First-principles data

high-temperature hexagonal CsCuCl3 [P63/mmc], at 0.5 GPa by PBE → volume 27.3 Å³ per atom [experimental value: CsCuCl3 (P6122) at ambient pressure: volume = 26.94 Å³/atom (diffraction)]
monoclinic indium gallium aluminum phosphide InGa₂Al₃P₆ [Cm, #8] by PBEsol → ρ_calc 3.420 g cm⁻³, average nearest-neighbor distance ⟨d_NN⟩ 2.372 Å, lattice parameter a 6.765 Å, b 11.71 Å, length of lattice vector c 6.776 Å, lattice parameter β (conventional cell) 109.6 °
YNi3 [Pm-3m] by PBEsol → net magnetic moment μ 0.07 μB per atom [experimental value: YNi3 (R-3m): saturation moment per atom = 0.03 μB (magnetic measurement)]
cubic lead germanide PbGe [F-43m, #216] by LDA → B_0 47 GPa
hexagonal MgSc₂SiO₆ [P-6m2, #187] by PBE → volume 11.0 Å³ per atom
Sc3InN4 [Pm-3m], -2.4% biaxial strain in the (001) plane by PBE → volume 11.6 Å³ per atom
trigonal Se [P3221], +1.5% uniaxial strain along [11-20] by PBE+D3(BJ) → energy relative to the unstrained structure 0.306 meV/atom, σ (uniaxial, tension positive) 0.303 GPa
trigonal cadmium mercury zinc telluride Cd₂HgZn₃Te₆ [P3m1, #156] by MACE-MPA-0+D3(BJ) (machine-learned potential) → E_form -0.31 eV atom⁻¹
cubic intermetallic Cu₂NiPb [Fm-3m, #225] by SevenNet-l3i5 (machine-learned potential) (remark: without LO-TO splitting) → highest Γ-point phonon frequency 136 cm-1
demicheleite-(Br) (BiSBr) [Pnma], -1.5% biaxial strain in the (100) plane by PBE+D3(BJ) → lattice parameter a 8.257 Å, b 3.993 Å, length of lattice vector c 9.584 Å, ρ_calc 6.746 g cm⁻³, average nearest-neighbor distance ⟨d_NN⟩ 2.768 Å, minimum first-shell distance around S 2.635 Å [experimental value: BiSBr (Pnma): a = 8.02, b = 4.01, c = 9.7 Å (diffraction, on the paper's own axes); unstrained BiSBr (Pnma): density = 6.83 g/cm³ (298 K, X-ray)]
tetragonal ordered W₀.₇₅Mo₀.₂₅O₃ [P4/mmm, #123] by PET-MAD-S 1.6 (machine-learned potential) → volume 13.7 Å³ per atom
monoclinic manganese niobium vanadium oxide Mn₂Nb₂VO₈ [C2/c, #15] by r²SCAN → maximum local spin moment 4.470 μ_B
trigonal intermetallic CuCo₂AuSn₂ [P-3m1, #164] by r²SCAN → DOS near E_F (about ±0.2 eV) 0.684 states/eV per atom
Fe [Fm-3m], +4.5% biaxial strain in the (110) plane, other dimensions held by PBEsol (remark: doubtful) → net magnetic moment μ 1.18 μB per atom [experimental value: unstrained Fe (Im-3m): saturation moment per atom = 2.22 μB (magnetization)]
tetragonal Ca₂SbTaO₆ [I4/m, #87] by LDA → ρ_calc 6.047 g cm⁻³, average nearest-neighbor distance ⟨d_NN⟩ 2.086 Å, lattice parameter a 5.647 Å, length of lattice vector c 8.248 Å, average nearest-neighbor distance at the 6-coordinate Sb site 2.218 Å
elpasolite (K₂NaAlF₆), (111)-plane biaxial strain: -2% by PBEsol → lattice parameter a 8.056 Å, ρ_calc 3.079 g cm⁻³, average nearest-neighbor distance ⟨d_NN⟩ 2.055 Å, minimum first-shell distance around Na 2.215 Å, longest Na–neighbour distance in the first coordination sphere 2.215 Å, perpendicular strain ε_⊥ along the (111) normal 1.573 % [experimental value: unstrained K2NaAlF6 (cubic elpasolite, Fm-3m): a = 8.122 Å; unstrained K2NaAlF6 (elpasolite, Fm-3m): density = 2.99 g/cm³ (measured specific gravity)]
Al4PAs3 [R3m] by PBEsol → m_h* (harmonic average over directions) 0.272 m₀, VRH shear modulus G 40.90 GPa, modulus of elasticity (Hill average) 104.0 GPa, c11 138.2 GPa, c12 48.67 GPa
hexagonal ordered Ga₁.₅Al₀.₅BP₃ [P-6m2, #187] by PBE+D3(BJ) → ρ_calc 3.458 g cm⁻³, average nearest-neighbor distance ⟨d_NN⟩ 2.188 Å, lattice parameter a 3.680 Å, length of lattice vector c 18.16 Å, average nearest-neighbor distance at the 3-coordinate P site 2.205 Å
hexagonal SbI₃ [P6₃, #173], ε = -3.6% along [11-20], all other strain components zero by r2SCAN+D3(BJ) → m_h* (harmonic average over directions) 2.929 m₀, energy relative to the unstrained structure 3.545 meV/atom, σ (uniaxial, tension positive) -0.757 GPa
rhombohedral ordered KCl₀.₅I₀.₅ [R-3m, #166] by LDA → E_form -1.92 eV atom⁻¹
hexagonal titanium rhenium germanide TiReGe [P-62m, #189] by SevenNet-0 (machine-learned potential) → volume 15.0 Å³ per atom
Al3P2As [P3m1] by HSE06@PBE → calculated E_gap 2.03 eV
orthorhombic intermetallic RhCo₃ [Pmm2, #25] by PBE → lattice parameter a 2.599 Å, b 4.120 Å, length of lattice vector c 4.429 Å, ρ_calc 9.796 g cm⁻³, average nearest-neighbor distance ⟨d_NN⟩ 2.516 Å, minimum first-shell distance around Co 2.496 Å
filled skutterudite PrFe₄As₁₂ by PBE → lattice parameter a 8.359 Å [experimental value: a = 8.31 Å (filled skutterudite, LaFe4P12 type, single crystal, single-crystal x-ray diffraction)]